Ca3NP in P6_3/mmc by GGA-PBEsol (remark: without LO-TO splitting) -> ω_max(Γ) 640 cm⁻¹
β1-Cu3Al in Fm-3m, -1% uniaxial strain along [001] by GGA-PBEsol (remark: without LO-TO splitting) -> ω_max(Γ) 299 cm⁻¹
Cs2PbGeBr6 in R-3, at 3 GPa by GGA-PBEsol (remark: without LO-TO splitting) -> ω_max(Γ) 184 cm⁻¹
GaAlNAs in P-4m2, on the lattice of GaAlNP by r²SCAN (remark: without LO-TO splitting) -> ω_max(Γ) 597 cm⁻¹
Al2AgCu5 in P4/mmm by GGA-PBEsol (remark: without LO-TO splitting) -> ω_max(Γ) 301 cm⁻¹
B3 BeTe, +3.38% shear strain between [110] and [001] by GGA-PBEsol (remark: without LO-TO splitting) -> ω_max(Γ) 481 cm⁻¹; vs measured: BeTe (F-43m): highest zone-centre phonon = 461 cm⁻¹ (film, Raman scattering)
Cr2Se3 in R-3c by PET-OMat-S (machine-learned potential) (remark: without LO-TO splitting) -> ω_max(Γ) 260 cm⁻¹
Hg2Zn4Se3Te3 in P3m1 by r²SCAN (remark: without LO-TO splitting) -> ω_max(Γ) 222 cm⁻¹
CsCuC2 in P4/mmm by B3LYP+SOC (remark: without LO-TO splitting) -> ω_max(Γ) 2021 cm⁻¹; vs measured: CsCuC2 (P42/mmc): highest zone-centre phonon = 1945 cm⁻¹ (powder, Raman)
Zr2PtAu in P4/mmm by PET-MAD-S 1.6 (machine-learned potential) (remark: doubtful: it relaxed to a cell whose proportions differ from the given one's by over 8%; without LO-TO splitting) -> ω_max(Γ) 208 cm⁻¹
Al2PbBr6 in R3 by rVV10 (remark: without LO-TO splitting) -> ω_max(Γ) 457 cm⁻¹
Sn2TaSe4Te2 in C2/m, +1% biaxial strain in the (001) plane by rVV10 (remark: without LO-TO splitting) -> ω_max(Γ) 192 cm⁻¹
RhCo5 in P4/mmm, on the lattice of RhCu5 by GGA-PBEsol (remark: without LO-TO splitting) -> ω_max(Γ) 234 cm⁻¹
SiC in P3m1, -1.5% uniaxial strain along [11-20] by GGA-PBEsol (remark: without LO-TO splitting) -> ω_max(Γ) 928 cm⁻¹; vs measured: unstrained SiC (3-layer polytype, F-43m): highest zone-centre phonon = 795 cm⁻¹ (Raman)
CaSiTeO6 in P312 by PET-MAD-S 1.6 (machine-learned potential) (remark: without LO-TO splitting) -> ω_max(Γ) 753 cm⁻¹
Rb3ClBr2 in P-3m1, on the lattice of Cs3ClBr2 by DFT-LDA (remark: without LO-TO splitting) -> ω_max(Γ) 122 cm⁻¹
gamma′-Ni3Al in Pm-3m, -1% uniaxial strain along [001] by PET-OMat-S (machine-learned potential) (remark: without LO-TO splitting) -> ω_max(Γ) 335 cm⁻¹
MoAs2 in P-6m2, on the lattice of CrAs2 by HSE (remark: without LO-TO splitting) -> ω_max(Γ) 416 cm⁻¹
Cd5SnS4Se2 in P-3m1 by GGA-PBEsol (remark: without LO-TO splitting) -> ω_max(Γ) 250 cm⁻¹
CsCl-type PdIn by AM05 (remark: without LO-TO splitting) -> ω_max(Γ) 147 cm⁻¹
PbSi3O8 in P2/m by GGA-PBEsol (remark: without LO-TO splitting) -> ω_max(Γ) 896 cm⁻¹
LaLiSTe in R-3m, -0.75% biaxial strain in the (10-10) plane by GGA-PBEsol (remark: without LO-TO splitting) -> ω_max(Γ) 311 cm⁻¹
AgCd2GaTe4 in I-42m, -0.5% biaxial strain in the (001) plane by GGA-PBEsol (remark: without LO-TO splitting) -> ω_max(Γ) 195 cm⁻¹
Sr2N2F in C2/c by GGA-PBEsol (remark: without LO-TO splitting) -> ω_max(Γ) 1252 cm⁻¹